MGGAC run on tellurium dioxide in C2/c, No. 15 finished: calculated widest gap near the Fermi level = 3.397 eV, calculated gap between filled and empty levels = 3.397 eV; vs observed: TeO2 (P41212): band gap 3.58 eV (powder, 295 K, diffuse reflectance)